Task: estimate the hybrid DFT (HSE06) result for Zn4CdS5 [R3m] (on the lattice of CdZn4Se5).
Answer: theoretical band gap 2.3 eV
When Zn4CdS5 (alloy, F-43m) is measured, the band gap is 3.25 eV (film, 190 nm, optical absorption).

Task: estimate the DFT (r2SCAN) result for Sc3In2P2N3 [C2/m].
Answer: density 4.964 g/cm³, mean distance to the nearest neighbour 2.307 Å, lattice constant a 11.36 Å, lattice constant b 3.313 Å, lattice constant c 9.196 Å and β of the conventional cell 115.0 °